Crystal & Symmetry & System & Method & Result & experimental value \\
\hline
Sr3P2 & C2/m & - & DFT (PBEsol) & electron effective mass 0.22 m_e & - \\
cubic barium zirconium oxide & - & - & DFT-LDA & atomic volume 14.3 Å3/atom & volume 14.73 Å³/atom (diffraction) \\
Sn3PbGe4Si4 & P1 & - & DFT (PBEsol) & bulk modulus B 61 GPa & - \\
Ga$_6$NP$_5$ & Pmm2 & - & GFN1-xTB (tight binding) & bulk modulus B 71 GPa & - \\
Au$_2$BaIn$_2$Mg & P$\bar{3}$m1 & - & r²SCAN+SOC & heat of formation -0.62 eV atom⁻¹ & - \\
ordered MgS$_{0.5}$Te$_{0.5}$ & P3m1 & (0001) in-plane biaxial strain of +2.25% & CAM-B3LYP & calculated lowest direct bandgap 5.133 eV; energy difference ΔE with respect to the unstrained lattice 7.280 meV/atom; mean in-plane stress σ$_∥$ (positive = tensile) 1.830 GPa & - \\
GaLi$_2$Mg & Fm$\bar{3}$m & - & DFT (PBEsol) & C44 46.35 GPa; directionally averaged bare plasma frequency 6.683 eV; ⟨ρλ⟩ (orientational average) 10.60 10⁻¹⁶ Ω m²; Voigt-Reuss-Hill Poisson ratio ν$_{VRH}$ 0.224 & - \\
AlHf$_2$Rh$_6$Sc$_3$ & Immm & (010) in-plane biaxial strain of -3.6% & AM05 & calculated bandgap 0.00 eV & - \\